Task: estimate the DFT-PBEsol result for rocksalt indium(III) antimonide (Fm$\bar{3}$m, cubic) (+1% strain along the [111] axis, no transverse cell relaxation).
Answer: wavenumber of the lowest-lying optical phonon at the Brillouin zone centre (negative if imaginary) 107.0 cm⁻¹

Q: What does PET-OMat-S (machine-learned potential) give for CrMoC2 (R-3m) (remark: without LO-TO splitting)?
A: The highest-frequency Γ mode without LO–TO splitting is 668 cm⁻¹.

Q: What does RPBE give for Fe2CoPd (P4/mmm) (-4.5% biaxial strain in the (001) plane)?
A: The average DOS within approximately ±0.2 eV of the Fermi level is 0.911 states/eV per atom, the avg. Fermi velocity v$_{F}$ is 3.137 10⁵ m/s, the degree of spin polarisation around E$_{F}$ is -65.63 % and the largest on-site spin moment is 2.828 Bohr magnetons.

Q: What does DFT-PBEsol give for half-Heusler TiNiSi?
A: The hole effective mass (harmonic mean over directions) is 1.139 m_0.

Task: estimate the DFT-PBE result for a sheet of ZnBi2Te4 (+2.4% biaxial strain in its plane).
Answer: ionization energy 5.26 eV

Q: What does MACE-MPA-0 (machine-learned potential) give for orthorhombic tungsten telluride (remark: doubtful: it includes the strain energy of another functional's geometry)?
A: The enthalpy of formation is -0.12 eV atom⁻¹.
Experiment gives it a formation enthalpy of -38 kJ/mol (single crystal, 298.15 K, fluorine combustion calorimetry).

Task: estimate the MACE-MPA-0 (machine-learned potential) result for CuFe$_{5}$Pt$_{2}$ (Cmmm, orthorhombic).
Answer: V/N 13.1 Å3/atom

Task: estimate the HSE06@PBE result for Bi2IBr (Cm).
Answer: calculated band-gap energy 0.82 eV
In experiments on BiBr0.5I0.5 (alloy, C2/m), the band gap is 0.1 eV (77 K, laser ARPES on cleaved).

Task: estimate the DFT-PBE result for HgMgSeTe (R3m, rhombohedral).
Answer: enthalpy of formation -0.61 eV atom⁻¹

Q: What does SCAN give for Nb6AlSb (Pm-3) (+1% uniaxial strain along [111])?
A: The average DOS within approximately ±0.2 eV of the Fermi level is 1.310 states/eV per atom.

Q: What does DFT (r2SCAN) give for ZnCdAl$_{4}$Se$_{8}$ (C2, monoclinic)?
A: The V/N is 25.1 Å3/atom.

Q: What does rSCAN give for Cs3AuSe (P63/mmc)?
A: The effective mass of electrons is 0.59 m_0.